Computed values

At the GGA-PBE level, a (0001) slab of germanium dioxide (~10 Å thick) shows a cell length a of 5.086 angstrom, a unit-cell edge length b of 8.809 angstrom, a mean nearest-neighbour (NN) spacing of 1.770 angstrom and a vertical distance between the top and bottom atoms of 7.191 angstrom.
At the GGA-PBEsol level, a sheet of HfPtSe2Te2 shows a cell length a of 3.780 angstrom, a unit-cell edge length b of 6.232 angstrom and a vertical distance between the top and bottom atoms of 3.639 angstrom.
According to GGA-PBEsol, zinc-blende aluminum antimonide has a cell length a of 6.152 angstrom, a volumetric mass density of 4.243 g/cm^3, a mean nearest-neighbour (NN) spacing of 2.664 angstrom and a mean Sb–neighbor distance (4 nearest neighbors) of 2.664 angstrom. In the lab, AlSb (F-43m) shows a = 6.1 Å (zinc blende) and a density of 4218 kg/m³ (298 K).
According to GGA-PBEsol, Si_As in potassium arsenide in P63/mmc, no. 194 (on 1 of 6 sublattice sites) has a cell length a of 5.777 angstrom, a lattice constant c of 10.32 angstrom, an avg. dopant–NN distance (11 neighbors) of 3.633 angstrom and a ΔV_atom/V_atom of 2.194 %.
According to GGA-PBE, Li6O2ClBr in P4/mmm has a cell length a of 3.936 angstrom and a lattice constant c of 7.876 angstrom.
According to GGA-PBEsol, wurtzite ZnS in P63mc has a cell length a of 3.783 angstrom, a lattice constant c of 6.211 angstrom, a volumetric mass density of 4.203 g/cm^3, a mean nearest-neighbour (NN) spacing of 2.320 angstrom and a shortest interatomic distance of 2.320 angstrom. In experiments on it, a = 3.823 Å (298 K, powder X-ray diffraction) and the density is 4.09 g/cm³ (wurtzite 2H, X-ray density).
At the r2SCAN meta-GGA level, 3C-silicon carbide shows a cell length a of 4.364 angstrom, a volumetric mass density of 3.205 g/cm^3, a mean nearest-neighbour (NN) spacing of 1.889 angstrom and a closest contact distance among atoms other than hydrogen of 1.889 angstrom. Measurements on SiC (F-43m) find a = 4.36 Å (3C, 300 K) and a density of 3.21 g/cm³ (3C).
According to GGA-PBE, Sn_Al (next to 2 P and 2 Sb) in ordered In0.5Al0.5As0.25P0.25Sb0.5 in Pmm2, no. 25 (Sn doping level: 25%) has a cell length a of 4.448 angstrom, a unit-cell edge length b of 4.369 angstrom, a lattice constant c of 12.33 angstrom, an avg. dopant–NN distance (4 neighbors) of 2.790 angstrom and a ΔV_atom/V_atom of 4.055 %.
At the r2SCAN meta-GGA level, hexagonal copper(II) sulfide shows a cell length a of 3.770 angstrom and a lattice constant c of 16.33 angstrom. Experimentally, it has a = 3.79 Å (covellite).
At the GGA-PBEsol level, ordered In0.75Ga0.25N in Pm, no. 6 shows a cell length a of 5.588 angstrom, a unit-cell edge length b of 3.439 angstrom, a lattice constant c of 5.991 angstrom, a volumetric mass density of 6.782 g/cm^3, a mean nearest-neighbour (NN) spacing of 2.049 angstrom and a mean In–neighbor distance (4 nearest neighbors) of 2.148 angstrom.
At the GGA-PBE level, Ta_Mo in C2 Mo1 Si1 in P63mc, no. 186 (Ta doping level: 5.56%) (remark: doubtful: the cells may differ in a second way, such as a distortion that only some of them made, so their differences needn't come from the stated change) shows a cell length a of 3.119 angstrom, a lattice constant c of 11.17 angstrom, an avg. dopant–NN distance (4 neighbors) of 2.100 angstrom and a ΔV_atom/V_atom of 0.269 %.
At the GGA-PBEsol level, ordered KCl0.5Br0.5 in R-3m, no. 166 shows a cell length a of 4.522 angstrom and a lattice constant c of 22.21 angstrom.
At the PBE+D3(BJ) level, ordered W0.5Mo0.5STe in Pm, no. 6 shows a cell length a of 6.254 angstrom, a unit-cell edge length b of 3.194 angstrom, a lattice constant c of 13.00 angstrom, a volumetric mass density of 7.780 g/cm^3, a mean nearest-neighbour (NN) spacing of 2.527 angstrom and an angle between the a and c axes of the conventional cell of 100.1 degrees.
At the GGA-PBEsol level, Ni1 Si2 Ti1 in Pmmn, no. 59 shows a cell length a of 3.843 angstrom, a unit-cell edge length b of 5.593 angstrom, a lattice constant c of 4.844 angstrom, a volumetric mass density of 5.191 g/cm^3, a mean nearest-neighbour (NN) spacing of 2.370 angstrom and a shortest interatomic distance of 2.294 angstrom.
At the r2SCAN meta-GGA level, zirconium ruthenium phosphide in P31m, no. 157 shows a cell length a of 6.449 angstrom and a lattice constant c of 3.805 angstrom.
At the GGA-PBE level, Bi_Os in lithium osmate in R-3c, no. 167 (on 1 of 8 sublattice sites) shows a cell length a of 5.167 angstrom, a lattice constant c of 13.54 angstrom, an avg. dopant–NN distance (6 neighbors) of 2.227 angstrom and a ΔV_atom/V_atom of 3.126 %.
According to r2SCAN meta-GGA, Ag substituting for Zn (site 4 of 6) in MgZn3O4 in P3m1 (16.7% Ag) has a cell length a of 3.258 angstrom, a lattice constant c of 21.37 angstrom, an avg. dopant–NN distance (4 neighbors) of 2.189 angstrom and a ΔV_atom/V_atom of 3.502 %.
According to GGA-PBEsol, Ti substituting for Ta in ferroelectric LiTaO3 in R3c (1 in 8) has a cell length a of 5.130 angstrom, a lattice constant c of 13.76 angstrom, an avg. dopant–NN distance (6 neighbors) of 1.969 angstrom and a ΔV_atom/V_atom of -0.452 %.
At the GGA-PBEsol level, Pb_In in ordered InP0.5As0.5 in P-4m2, no. 115 (Pb doping level: 25%) shows a cell length a of 4.316 angstrom, a lattice constant c of 6.068 angstrom, an avg. dopant–NN distance (4 neighbors) of 2.754 angstrom and a ΔV_atom/V_atom of 5.770 %.
At the GGA-PBE level, wurtzite zinc telluride in P63mc, no. 186 shows a cell length a of 4.348 angstrom, a lattice constant c of 7.154 angstrom, a volumetric mass density of 5.472 g/cm^3, a mean nearest-neighbour (NN) spacing of 2.668 angstrom and a shortest interatomic distance of 2.668 angstrom. In experiments on it, a = 4.31, c = 7.09 Å (hexagonal high-temperature form, high-temperature form, above 430 C). In experiments on ZnTe (zincblende, F-43m), the density is 5.64 g/cm³.
At the GGA-PBEsol level, a (10-10) film of GaP (about 10 Å thick) shows a cell length a of 3.831 angstrom, a unit-cell edge length b of 6.314 angstrom, a mean nearest-neighbour (NN) spacing of 2.311 angstrom and a vertical distance between the top and bottom atoms of 8.185 angstrom.
According to GGA-PBEsol, a (100) film of Y2Sc3N5 (about 10 Å thick ({211} on the underlying cubic axes)) has a cell length a of 3.268 angstrom, a unit-cell edge length b of 8.022 angstrom, a mean nearest-neighbour (NN) spacing of 2.137 angstrom and a vertical distance between the top and bottom atoms of 8.214 angstrom.
According to GGA-PBEsol, Ag1 Na1 O1 in I4/mmm, no. 139 has a cell length a of 9.360 angstrom and a lattice constant c of 4.638 angstrom. In experiments on it, a = 9.52, c = 4.617 Å.
At the GGA-PBEsol level, Hf1 O4 W1 in Pc, no. 7 shows a cell length a of 5.004 angstrom, a unit-cell edge length b of 5.011 angstrom, a lattice constant c of 5.284 angstrom, a volumetric mass density of 10.94 g/cm^3, a mean nearest-neighbour (NN) spacing of 2.039 angstrom and an angle between the a and c axes of the conventional cell of 102.5 degrees.